DFT results

Task: estimate the isotropic Eliashberg theory in r2SCAN result for LiSn2P2 (R-3m, no. 166).
Answer: isotropic Migdal–Eliashberg critical temperature 2.7 K

Task: estimate the DFT-r2SCAN result for CaBe2N2 (P-3m1, no. 164) (temperature: 300, carriers: holes, doping: 19).
Answer: AMSET hole mobility along the second-best axis at 300 K 133 cm²/(V s), fraction of hole scattering due to polar phonons in the pure crystal at 300 K 89 %, hole mobility at p = 10¹⁹ cm⁻³ and 300 K (AMSET) 57 cm²/(V s), AMSET-predicted p-type electrical conductivity at a carrier density of 10¹⁹ cm⁻³ and T = 300 K 92 S/cm, p-type zT_max at 300 K for an assumed κ_lat 0.46 and deformation potential constant for holes 2.5 eV

Task: estimate the derived from harmonic phonons (r2SCAN+U, with PBE+U's Born charges) result for double perovskite Ba2CoMoO6.
Answer: CV/V (r2SCAN+U, harmonic, T = 298 K) 2.54 MJ/(m³·K)

Q: What does r2SCAN with independent particles and HSE06's gap give for Ca4AsCl5 (Cmmm)?
A: The IPA optical dielectric constant is 3.60, the νd is 12.0, the polarization anisotropy of the absorption onset is 0.22 eV, the theoretical maximum solar cell efficiency for a film 500 nm thick is 4.4 % and the optical absorption coefficient α at 589 nm is 0.00 per μm.

Task: estimate the a calculation of effective masses (r2SCAN on HSE06's structure, without spin-orbit coupling) result for ThSeS (Pnma, no. 62).
Answer: smallest principal effective mass of holes 0.40 m_0, largest principal effective mass of holes 1.06 m_0, vertical energy spacing from the valence band edge to the next band below 0.14 eV, closest approach in energy of the next band to the lowest conduction band in the vicinity of the CBM 0.81 eV and smallest energy separation to the next band among states near the valence band maximum 0.07 eV

Task: estimate the Boltzmann equation in PET-MAD, on a structure that the potential relaxed and DFT didn't result for rock-salt YN (Fm-3m) (temperature: 300).
Answer: isotropic average of the lattice thermal conductivity κl at 300 K from MLP-based BTE calculations 16.62 W/(m K), largest principal value of the lattice thermal conductivity tensor at 300 K (machine learning interatomic potential, phonon BTE) 16.62 W/(m K), MLIP-BTE phonon thermal conductivity at 300 K, minimised over all directions 16.62 W/(m K), κL anisotropy (max/min) at 300 K from the phonon BTE with an ML potential 1.00, directionally averaged lattice thermal conductivity κL of the isotopically pure crystal at 300 K from the phonon BTE with an ML potential 16.63 W/(m K) and MLIP-BTE average phonon linewidth normalized by frequency at 300 K 2.0 %

In experiments on TlI (Cmcm), the band gap is 2.8 eV.
Q: What does r2SCAN+rVV10 give for thallium iodide (Cmcm, no. 63)?
A: The computed smallest direct gap is 2.40 eV.

Q: What does DFT-r2SCAN give for Ra5Ba3Te8I8 (Cm, no. 8)?
A: The formation enthalpy is -1.73 eV/atom.

Task: estimate the r2SCAN, of the electrons alone, at long wavelengths result for FeOCl-type titanium nitride bromide.
Answer: n_max − n_min 1.018 and RI 2.791

Task: estimate the DFT-r2SCAN result for Ni2GeP5 (C2/m).
Answer: formation enthalpy -0.28 eV/atom

Task: estimate the DFT-HSE06 result for K3In2As3 (Cmce).
Answer: computed smallest direct gap 1.44 eV

Task: estimate the DFT-r2SCAN result for sodium stannate (C2/m, no. 12).
Answer: high-frequency dielectric constant 3.21, lowest optical phonon frequency 118 1/cm, maximum phonon frequency ω_max at Γ (with NAC) 605 1/cm and vibrational frequency of sodium moving in phase with its own copies 231 1/cm

Task: estimate the DFT-r2SCAN result for Sc2V3Si4 (P41212, no. 92).
Answer: magnetic moment per atom 0.00 μB/atom

Q: What does r2SCAN+rVV10 give for ScPt2Si (Cmcm, no. 63)?
A: The ρ is 12.22 g cm⁻³, the signed distance to the hull of all other phases (positive above) is -4 meV per atom, the cohesive energy of the solid is 6.53 eV/atom and the total DOS at the Fermi energy is 0.24 per eV per atom.

Task: estimate the DFT-PBEsol result for Pt4ZnGaSi (P4/mmm, no. 123).
Answer: magnetic moment per atom 0.00 μB/atom

When ZrAs (P63/mmc) is measured, the band gap is 0 eV (metallic, no gap).
Task: estimate the r2SCAN+rVV10 result for TiP-type zirconium monoarsenide (P63/mmc, no. 194).
Answer: computed energy gap 0.00 eV

Q: What does DFT-r2SCAN give for LiYS2 (P3m1, no. 156)?
A: The electron density-of-states effective mass is 5.03 m_0, the electron effective mass in the lightest direction is 0.60 m_0, the electron effective mass in the heaviest direction is 29.57 m_0, the energy separation to the next conduction band at the CBM is 2.35 eV, the DOS effective mass md* for holes is 1.98 m_0 and the smallest principal effective mass of holes is 0.70 m_0.

Q: What does DFT-HSE06 give for KBa2SbS4 (Cm)?
A: The computed smallest direct gap is 2.49 eV.

Task: estimate the DFT-r2SCAN result for NiIrZn2 (Fm-3m, no. 225).
Answer: computed energy gap 0.00 eV

Q: What does DFT-r2SCAN give for MgPdCuSi (F-43m, no. 216)?
A: The mean atomic volume is 13.8 Å³ per atom.

Task: estimate the DFT-PBEsol result for CaTe3 (P4/mmm).
Answer: formation enthalpy -0.78 eV/atom

Q: What does r2SCAN+rVV10, for the best-conducting or the mean polarisation give for Ca2Ag (Pnma, no. 62)?
A: The first plasmon energy Ep (best-conducting or mean polarisation) is 4.10 eV.

Q: What does DFT-r2SCAN give for NaScGeO4 (Pnma, no. 62)?
A: The ρ is 3.66 g cm⁻³, the signed distance to the hull of all other phases (positive above) is 77 meV per atom and the cohesive energy of the solid is 5.47 eV/atom.

Task: estimate the linear response in r2SCAN result for Sc3Zr2S4 (P-3m1, no. 164).
Answer: EPC constant λ calculated with r2SCAN 0.67